Simulation summary

Task: estimate the DFT (LDA) result for La3Pt2 in R-3, no. 148 (remark: doubtful: it includes the strain energy of another functional's geometry).
Answer: formation enthalpy -0.9 eV per atom

Task: estimate the DFT (PBE) result for Hf2ZrTiS8 in P-42m (at 7.5 GPa).
Answer: volume 19 Å³ per atom

Task: estimate the DFT (PBEsol) result for GaAlP2 in Pmn21 (+1.5% biaxial strain in the (001) plane).
Answer: elastic strain energy 3.560 meV/atom and mean in-plane stress (negative in compression) 1.905 GPa

Task: estimate the DFT (PBEsol) result for Hf4SiN3 in P63/mmc, no. 194.
Answer: formation enthalpy -1.6 eV per atom

Q: What does PET-OMAD-S (machine-learned potential) give for Sc2AlBN4 in Cm, no. 8?
A: The formation enthalpy is -1.3 eV per atom.

Task: estimate the DFT (PBE) result for Ag2Ga in P-62m, no. 189 (+1% biaxial strain in the (0001) plane).
Answer: volume 17 Å³ per atom

Q: What does PET-OMat-S (machine-learned potential) give for Hf4ZrTa5Si6 in P3?
A: The arithmetic mean of the Voigt and Reuss shear moduli is 75.60 GPa, the Young's modulus (Voigt–Reuss–Hill average) is 195.2 GPa, the elastic constant C11 is 286.2 GPa, the elastic constant C12 is 124.2 GPa, the elastic constant C13 is 78.48 GPa and the elastic constant C33 is 271.2 GPa.

Q: What does vdW-DF-C09 give for Cs2TlMnCl6 in Fm-3m, no. 225?
A: The formation enthalpy is -1.9 eV per atom.

Experiment gives GeO2 (P42/mnm) a volume of 9.22 Å³/atom (diffraction).
Task: estimate the WC result for rutile GeO2.
Answer: volume 10 Å³ per atom

Task: estimate the DFT (r2SCAN) result for Ti5Al2C3 in R-3m, no. 166 (+3% biaxial strain in the (0001) plane).
Answer: perpendicular strain ε⊥ along the (0001) normal -1.284 %

Q: What does DFT (PBEsol) give for ordered Ge1.5Si1.5N4 in Pm, no. 6?
A: The volume is 12 Å³ per atom.

As measured, YN (Fm-3m) has a formation enthalpy of -299.2 kJ/mol (cubic, 298 K).
Q: What does DFT (r2SCAN) give for rock-salt YN (remark: doubtful: it includes the strain energy of another functional's geometry)?
A: The formation enthalpy is -2.0 eV per atom.

Task: estimate the PBE+U result for SbNiO2F2 in C2/c, no. 15.
Answer: net magnetic moment μ 0.0 Bohr magnetons per atom

Q: What does DFT (PBEsol) give for cubic CsSnBr3 in Pm-3m, no. 221?
A: The computed lowest direct band-gap energy E_dir is 0.258 eV.

Task: estimate the r2SCANh result for TiWTe8 in P422.
Answer: computed band-gap energy 0.0 eV

In experiments on RbCl (Fm-3m), the static permittivity is 5.1.
Q: What does DFT (PBEsol) give for RbCl in Pm-3m?
A: The ε(0) is 8.